[rVV10] SbBN2 [P-6m2]: density = 5.298 g/cm^3, mean nearest-neighbour (NN) spacing = 1.956 Å, cell parameter a = 3.388 Å, unit cell dimension c = 5.062 Å, average distance from the Sb site to its 3 nearest neighbors = 1.956 Å
[DFT-PBE] γ-Nb4N3, -0.75% biaxial strain in the (110) plane: D(E) averaged from about 0.2 eV below to about 0.2 eV above EF = 0.403 states/eV per atom, total energy per atom referenced to zero strain = 2.389 meV/atom, average in-plane stress (tensile positive) = -4.028 GPa
[DFT-PBE] silicon-XII: Voigt–Reuss–Hill shear modulus = 62.59 GPa, E_Hill = 149.1 GPa, E − E(diamond structure) = 159.8 meV/atom, Poisson's ratio (Voigt–Reuss–Hill average) = 0.191, Vickers hardness HV from an empirical formula = 9.451 GPa, longitudinal wave speed cL in a polycrystal = 7.997 km/s [experimental value: Si (Fd-3m): shear modulus 66.2 GPa, Young's modulus 170 GPa, Poisson's ratio 0.223 (isotropic average of measured elastic constants), microindentation hardness 11.27 GPa, longitudinal speed of sound 9101 m/s, or 9.101 km/s]
[DFT-PBE] Hg2SeTe [P3m1]: density = 7.438 g/cm^3, mean nearest-neighbour (NN) spacing = 2.759 Å, cell parameter a = 4.573 Å, unit cell dimension c = 7.494 Å, average distance from the Hg site to its 4 nearest neighbors = 2.805 Å
[MACE-MPA-0 (machine-learned potential)] ordered Ge0.5Si0.5O2 [P1, triclinic], P1 order with 50% unlike pairs: ΔE relative to the C2 ordered structure (75% unlike pairs) = -5.905 meV/atom
[SevenNet-0+D3(BJ) (machine-learned potential)] 1T-hafnium diselenide [P-3m1, trigonal], +1.5% biaxial strain in the (0001) plane, other dimensions held: total energy per atom referenced to zero strain = 4.359 meV/atom, average in-plane stress (tensile positive) = 1.880 GPa
[DFT (LDA)] MoSTe, freestanding sheet: lowest optical phonon frequency at Γ (imaginary shown as negative) = 163.5 cm⁻¹
[DFT-PBEsol] L10 FePd [P4/mmm] (remark: doubtful: it includes the strain energy of another functional's geometry): enthalpy of formation = -0.04 eV/atom
[DFT-PBE] α-silicon nitride [P31c, trigonal]: density = 3.117 g/cm^3, mean nearest-neighbour (NN) spacing = 1.739 Å, cell parameter a = 7.809 Å, unit cell dimension c = 5.660 Å, average distance from the Si site to its 4 nearest neighbors = 1.748 Å [experimental value: density 3.2 g/cm³ (α, 300 K), a = 7.818, c = 5.591 Å (α, single crystal, X-ray diffraction)]
[MACE-MPA-0 (machine-learned potential)] Pb3SnTi2O9 [P4mm, tetragonal]: V/N = 14.6 Å³/atom
[DFT-PBEsol] Sr3HfTi2O9 [Cmmm, orthorhombic], -1% biaxial strain in the (001) plane: total energy per atom referenced to zero strain = 3.433 meV/atom, average in-plane stress (tensile positive) = -4.211 GPa
[DFT (LDA)] aluminum nitride: total (electronic + ionic) dielectric constant = 8.4 [experimental value: static permittivity 9.14 (wurtzite, average)]